DFT results

optB86b-vdW gives Ba2BiNbO6 (C2/m) (remark: doubtful: it includes the strain energy of another functional's geometry) a formation energy per atom of -2.7 eV/atom.
HSE06+D3 predicts that In2SSe2 (R-3m) has a calculated density of 5.658 g/cc, a ⟨dNN⟩ of 2.665 Å, a lattice parameter a of 3.901 Å, a cell parameter along the c axis of 28.03 Å and an average distance from the In site to its 6 nearest neighbors of 2.737 Å.
DFT (r2SCAN) predicts that Li2Tl2STeSe2 (P1) has an orientationally averaged effective hole mass (harmonic average) of 0.373 m₀, a highest Γ-point phonon frequency of the simulation cell of 362.0 1/cm and an E_mix (ref. Li2Tl2STe3 and Li2Tl2SSe3, both C2) of 4.130 meV/atom.
hybrid DFT (HSE06) predicts that HgSbO2F (P21/m) has a calculated min. direct gap of 2.065 eV.
DFT (r2SCAN) predicts that Ti2CuAl9 (P-3m1) has a ρab (phonon-limited, 300 K) of 13.78 μΩ·cm, a phonon contribution to the c-axis resistivity at 300 K of 29.28 μΩ·cm, a λe-ph of 0.403 and a 300 K electron mean free path of 8.153 nm.
DFT (r2SCAN) gives Mo2RhNi (P4/mmm) a bulk modulus B of 272 GPa.
DFT-PBEsol gives ZrTiNb2N4 (Pmmm) a lowest optical phonon frequency at Γ (imaginary shown as negative) of 134.9 1/cm.
GW (G₀W₀@HSE06) gives NiAs-type BaO a calculated band-gap energy of 4.1 eV. As measured, BaO (Fm-3m) has a band gap of 3.8 eV.
vdW-DF3-opt2 predicts that AlGaN2 (Cmmm) has a formation energy per atom of -1.0 eV/atom.
hybrid DFT (HSE06) gives Rb2TiF6 (Fm-3m) (with the lattice vectors of Cs2TiF6) a calculated band-gap energy of 7.3 eV.
HSEsol+SOC predicts that CoPdSi4 (R-3m) has a calculated band-gap energy of 0.0 eV.
DFT (r2SCAN) gives HfPb2GeO8 (Immm) a formation energy per atom of -1.8 eV/atom.
DFT-PBEsol gives VRuIrGa (F-43m) (P = 4.5 GPa) a magnetic moment per atom of 0.2 μB per atom.
DFT-PBEsol gives TiCrNiAl (F-43m) ([001] axis strained uniaxially by -2.4%) a magnetic moment per atom of 0.3 μB per atom.
DFT-PBEsol predicts that Ti4Pt4In2BiSb (I-4) ([110] axis strained uniaxially by +1.5%) (remark: doubtful) has an ε∞ (isotropic average) of 22.27 and a static refractive index n(0) averaged over directions of 4.719.
DFT-PBEsol gives Pb2AlTaO6 (Fm-3m) (-1% (001) biaxial strain) a ΔE vs. the undeformed cell of 2.598 meV/atom and an average in-plane stress (tensile positive) of -3.283 GPa.
DFT (r2SCAN) predicts that Ba2GaTe4 (P21/m) has an average volume per atom of 37 Å³/atom.
hybrid DFT (HSE06) gives Hf5C2Ge2Sn (R3m) a calculated band-gap energy of 0.0 eV.
DFT-PBEsol predicts that Tl3SbS3 (R3m) has a formation energy per atom of -0.3 eV/atom.
DFT (r2SCAN) predicts that ScAuGe (P63mc) ([11-20] axis strained uniaxially by +0.5%) has an average volume per atom of 19 Å³/atom. Measurements on unstrained ScAuGe (P63mc) find a volume of 18.34 Å³/atom (diffraction).
PET-OMat-S (machine-learned potential) predicts that Sc2CrAuC (P4/mmm) (P = 4 GPa) (remark: without LO-TO splitting) has a maximum zone-center phonon frequency (no LO-TO splitting) of 683 1/cm.
DFT (r2SCAN) predicts that Zr2Nb2Pd (I4/mmm) has a bulk resistivity × MFP, c direction of 15.48 10⁻¹⁶ Ω m².
BEEF-vdW gives ScInSb2Se2Te4 (Pm) a near-Fermi-level density of states (DOS, window half-width ≈ 0.2 eV) of 0.094 states/eV per atom.
r2SCAN+rVV10 gives CuBiTiS4 (Imma) a formation energy per atom of -0.9 eV/atom.
DFT (r2SCAN) predicts that Ba2MgIn3 (Cm) (-0.75% biaxial strain in the (001) plane) has a near-Fermi-level density of states (DOS, window half-width ≈ 0.2 eV) of 0.480 states/eV per atom, a ΔE vs. the undeformed cell of 0.805 meV/atom and an average in-plane stress (tensile positive) of -0.555 GPa.
PET-OMAD-S (machine-learned potential) gives Cd3ZnO4 (Pm) ([001]–[010] shear strain: +3.6%) a lowest optical phonon frequency at Γ (imaginary shown as negative) of 45.47 1/cm.
hybrid DFT (HSE06) gives Ba2Ca2Ag3AuBi4 (Cm) (remark: doubtful: it includes the strain energy of another functional's geometry) a formation energy per atom of -0.7 eV/atom.
DFT-PBEsol gives PtNiAl2 (P4/mmm) an average volume per atom of 13 Å³/atom.
DFT (r2SCAN) predicts that Sc2InYN4 (Cmmm) has an average volume per atom of 13 Å³/atom.
hybrid DFT (HSE06) gives BiSbS3 (P21/m) (remark: without LO-TO splitting) a maximum zone-center phonon frequency (no LO-TO splitting) of 331 1/cm.
DFT-PBEsol predicts that WAl (Fd-3m) has an intrinsic resistivity at 300 K of 26 μΩ·cm.
r2SCAN+rVV10 gives HfSeS (P2/m) an E_mix (ref. HfS2 and HfSe2, both P-3m1) of 3.646 meV/atom.